Computed values

Experimentally, Cu2Se (α, Fm-3m) at ambient pressure has a hole mass of 0.5 m_e. According to GGA-PBEsol, Cu2Se (space group Pn-3m, cubic) (at 3 GPa) (remark: doubtful) has a hole effective mass (harmonic mean over directions) of 0.603 m_e.
Experimentally, Bi (R-3m) at ambient pressure has a volume of 35.39 Å³/atom (diffraction). According to r2SCAN+rVV10, simple cubic Bi (space group Pm-3m) (at 3 GPa) has a mean atomic volume of 32 A^3/atom.
According to MACE-MPA-0 (machine-learned potential), AgAlPt2W12 (space group P2/m, monoclinic) has a G_VRH of 93.41 GPa, an isotropic Young's modulus in the Voigt–Reuss–Hill (VRH) scheme of 253.7 GPa, a Poisson's ratio (Hill) of 0.358, a polycrystalline longitudinal sound velocity of 4.838 km s⁻¹, a polycrystalline shear wave velocity of 2.275 km s⁻¹ and a θD from elastic constants of 304.4 K.
Experimentally, AuIn (phase not stated) at ambient pressure has a band gap of 0 eV (a metal, no gap). At the GGA-PBEsol level, AuIn (space group Cmmm, orthorhombic) (at 6 GPa) shows a computed band-gap energy of 0.0 eV.
At the GGA-PBE level, a 2D sheet of S2V (+1% biaxial strain in its plane) shows a largest on-site spin moment of 0.919 μ_B, a strain energy of 2.068 meV atom⁻¹ and an average in-plane stress (tensile positive) of 1.266 N/m.
At the GGA-PBE level, Ge3SSeTe (space group Cm, monoclinic) (+2.4% uniaxial strain along [001]) shows a strain energy of 1.150 meV atom⁻¹ and a stress along the uniaxial loading direction (positive for tension) of 0.622 GPa.
At the GGA-PBEsol level, V2H (space group C2/m) (+1.5% biaxial strain in the (001) plane) shows an electronic density of states near the Fermi level (within about 0.2 eV) of 0.717 states/eV per atom and a mean magnitude of the group velocity on the Fermi surface of 3.379 10⁵ m/s.
According to GGA-PBEsol, FeNbSb (space group F-43m, cubic) (+4.5% shear strain between [001] and [110]) (remark: without LO-TO splitting) has a highest-frequency Γ mode without LO–TO splitting of 284 cm-1.
At the GGA-PBE level, VAl (space group P4/mmm) shows an electronic density of states near the Fermi level (within about 0.2 eV) of 0.688 states/eV per atom and a mean magnitude of the group velocity on the Fermi surface of 3.394 10⁵ m/s.
At the PET-OMat-S (machine-learned potential) level, AlGaNP (space group P3m1, trigonal) (-2.4% uniaxial strain along [11-20]) shows a min. optical phonon freq. at Γ (imag. as negative) of 111.5 cm-1.
Measurements on unstrained BiCu3S3 (P212121) find a volume of 19.26 Å³/atom (diffraction). At the PET-OMAD-S+D3(BJ) (machine-learned potential) level, BiCu3S3 (space group R-3) (+0.8% biaxial strain in the (0001) plane) shows a mean atomic volume of 17 A^3/atom.
At the PBE+D3(BJ) level, Sn2S3Se (space group P3m1) (at 2 GPa) shows a min. optical phonon freq. at Γ (imag. as negative) of 38.13 cm-1.
At the GGA-PBE level, C5MoNb2Ta2 (space group R-3m, rhombohedral) (+1% biaxial strain in the (0001) plane) shows a strain along the (0001) plane normal of -0.763 %.
According to PET-OMAD-S+D3(BJ) (machine-learned potential), Mo2SSe3 (space group P3m1, trigonal) (+2% biaxial strain in the (0001) plane) has a strain energy of 10.94 meV atom⁻¹ and a mean biaxial stress (tension positive) of 4.703 GPa.
According to MACE-MPA-0 (machine-learned potential), AsNbO4 (space group P-4m2, tetragonal) has a ΔEf of -1.9 eV atom⁻¹.
At the PW91 level, C4GeSi5 (space group R3m, rhombohedral) (remark: doubtful: it includes the strain energy of another functional's geometry) shows a ΔEf of 0.0 eV atom⁻¹.
At the PET-OMAD-S (machine-learned potential) level, geikielite (MgO3Ti) (+2% biaxial strain in the (0001) plane, other dimensions held) shows a strain energy of 11.19 meV atom⁻¹ and a mean biaxial stress (tension positive) of 8.453 GPa.
According to MACE-MPA-0 (machine-learned potential), RbBiO2 (space group R-3m) has an incompressibility of 65 GPa.
According to GGA-PBEsol, spinel Ga2O4Zn has a ΔEf of -1.9 eV atom⁻¹.
At the PBE+D3 level, CdHgS2 (space group P-4m2) shows a single-crystal elastic constant C33 of 74.65 GPa, a single-crystal elastic constant C44 of 21.33 GPa, a Poisson's ratio (Hill) of 0.404, a polycrystalline longitudinal sound velocity of 3.756 km s⁻¹, a polycrystalline shear wave velocity of 1.507 km s⁻¹ and a θD from elastic constants of 173.7 K.
According to GGA-PBEsol, RuCo3Si8 (space group Cmmm) (at 5 GPa) has a mean atomic volume of 13 A^3/atom.
According to HSE06@PBE, RbKCd2F6 (space group Fm-3m) has a computed band-gap energy of 5.0 eV.
At the PBEsol0 level, Hg3Mg2Se5 (space group Imm2, orthorhombic) shows a computed band-gap energy of 1.7 eV.
Measurements on MgS (cubic, Fm-3m) find a density of 2.68 g/cm³ (298 K). According to DFT-LDA, MgS (space group P6_3mc, hexagonal) has a mass density of 2.133 g/cc, a mean nearest-neighbour (NN) spacing of 2.423 Å, a unit-cell parameter a of 3.967 Å, a length of lattice vector c of 19.32 Å and a ⟨d⟩ from the Mg site to its 4 NNs of 2.425 Å.
According to LAK, Ti2Al3C4 (space group P63/mmc) has an electronic density of states near the Fermi level (within about 0.4 eV) of 0.151 states/eV per atom.
At the r²SCAN level, NbS5Ta (space group Imma, orthorhombic) shows a computed band-gap energy of 0.0 eV.
According to rev-vdW-DF2, hexagonal GeSb4Te7 (-1% biaxial strain in the (0001) plane) has a strain energy of 1.427 meV atom⁻¹ and a mean biaxial stress (tension positive) of -0.729 GPa.
According to MACE-MPA-0 (machine-learned potential), Li7Mg (space group P-6m2, hexagonal) (+2.4% biaxial strain in the (0001) plane) has a mean atomic volume of 21 A^3/atom.
According to PBE0, BaFeH6Mg (space group F-43m, cubic) has a computed minimum direct band gap of 4.180 eV.
As measured, Rh2Th (P63/mmc) has a volume of 18.09 Å³/atom (diffraction). At the GGA-PBEsol level, Rh2Th (space group P6_3/mmc, hexagonal) shows a mean atomic volume of 18 A^3/atom.
Experimentally, Cr2MgO4 (Fd-3m) has an ordered moment of 2.2 μB (spinel, for Cr). According to r²SCAN, Cr2MgO4 (space group Fd-3m, cubic) (remark: not the ground state) has a largest on-site spin moment of 2.907 μ_B.
At the BLYP level, CHfN2Ti2 (space group C2/c, monoclinic) shows a computed band-gap energy of 0.0 eV.